First-principles data

1. SnS, doped with 10^18.82 cm⁻³ Li, grown at 450 °C with anion share 1: r2SCAN (remark: in holes, at the solubility limit) log₁₀(doping limit/cm⁻³) 20.45
2. AcCo2Ge2 (I4/mmm): r2SCAN meta-GGA largest atom-resolved magnetic moment 1.16 Bohr magnetons, saturation magnetization 0.00 T, absolute value of the spin polarization at E_F 0.0 %, energy by which FM order is favored over the best competing order -16 meV per magnetic atom
3. PaIn3 (Pm-3m): r2SCAN+rVV10 largest atom-resolved magnetic moment 1.02 Bohr magnetons, saturation magnetization 0.00 T, absolute value of the spin polarization at E_F 0.0 %, energy by which FM order is favored over the best competing order -11.7 meV per magnetic atom
4. Na2ZrF6 (Pmn21): r2SCAN meta-GGA volume 13 Å³/atom [experiment: Na2ZrF6 (P21/c): volume 13.34 Å³/atom (diffraction)]